Calculated properties

| compound | symmetry | method | result | measured |
|---|---|---|---|---|
| CePd2Al3 | P6/mmm | r²SCAN | mean atomic volume 18.1 Å³ per atom | volume = 18.08 Å³/atom (diffraction) |
| Hg3IBr5 | Cc | r2SCAN+rVV10 | ΔH_f -0.50 eV per atom | - |
| CaCuSn | Pnma | PBE | mass per unit volume 5.47 g/cc; decomposition energy (negative if stable) -24 meV atom⁻¹; crystal binding energy relative to isolated atoms 3.33 eV per atom; D(E_F) 0.47 per eV per atom | - |
| Rb2Sr2Ir2O9 | P-3m1 | r²SCAN | ΔH_f -1.68 eV per atom | - |